Simulation summary

Calculations on Pb<sub>3</sub>CdTe<sub>4</sub> in I4/mmm with LDA yield an electronic density of states near the Fermi level (within about 0.4 eV) of 0.229 states/eV per atom and a total energy with respect to the Imma-ordered phase of 2.462 meV atom⁻¹.
With LDA, we obtain for ordered Ga<sub>0.5</sub>Al<sub>0.5</sub>As<sub>0.25</sub>Sb<sub>0.75</sub> in R3m (uniaxial [0001] strain of -0.75%) an electron effective mass of 0.12 m_e.
Calculations on hafnium dioxide (HfO<sub>2</sub>) in P4<sub>2</sub>/nmc (+1% equibiaxial strain in (001)) with WC yield a calculated direct band gap of 4.488 eV. When unstrained HfO2 (monoclinic, P21/c) is measured, the smallest direct gap is 5.61 eV (powder, 300 K, diffuse reflectance).
With PBE, we obtain for PbV<sub>2</sub>P<sub>4</sub>O<sub>14</sub> in P-1 a volume of 12.9 Å³ per atom. In the lab, PbV2P4O14 (P-1) shows a volume of 12.33 Å³/atom (diffraction).